{"compound": "B2 ruthenium aluminide", "space_group": "Pm-3m", "system": "biaxially strained by +3% in the (001) plane", "method": "PBE", "volume [Å³/atom]": 14.0, "experiment": "unstrained RuAl (Pm-3m): volume 13.39 Å³/atom (diffraction)"}